DFT results

When tetragonal Sr2TeH2 [No. 139] is calculated with MS2, the theoretical E_g is 1.96 eV. We ran M05-2X on α-AgGaO2 [R-3m] (+3% uniaxial strain along [1-100]) and found that its theoretical E_g is 5.72 eV. Experimentally, unstrained AgGaO2 (α, R-3m) has a band gap of 2.4 eV. We ran HSEsol on monoclinic ordered W0.5Mo0.5Al [No. 6] and found that its theoretical E_g is 0.00 eV. We ran SOGGA on LiAlSe2 [I-42d] and found that its theoretical E_g is 2.90 eV. Experiment gives LiAlSe2 (Pna21) a band gap of 3.6 eV (powder, optical band gap). When Mn3ZnC [Pm-3m] is calculated with HSE06 hybrid DFT, the theoretical E_g is 0.00 eV. When trigonal In3Al3P2Sb4 [No. 156] is calculated with HISS, the theoretical E_g is 0.49 eV. When trigonal ordered Mg0.5Zn0.5O [No. 156] (+3% uniaxial strain along [0001]) is calculated with r2SCAN meta-GGA, the theoretical E_g is 2.24 eV. In the lab, Mg0.5Zn0.5O (alloy) shows a band gap of 4.5 eV (film). We ran TASK on Cd4S3Se [P-4m2] and found that its theoretical E_g is 2.34 eV.